rock-salt NZr [Fm-3m, cubic], (001) slab, 13.8 Å thick layer
functional: LDA
computed band gap: 0.00 eV
experiment: bulk NZr (Fm-3m): band gap = 0 eV (a metal, no gap)

rhombohedral ordered Sn$_{0.5}$Ge$_{0.5}$ [R-3m, rhombohedral], (0001) slab, H-capped slab of thickness 21.2 Å
functional: RPBE
remark: doubtful: it includes the strain energy of another functional's geometry
surface formation energy with respect to the bulk and H$_{2}$ molecules: 0.327 J m-2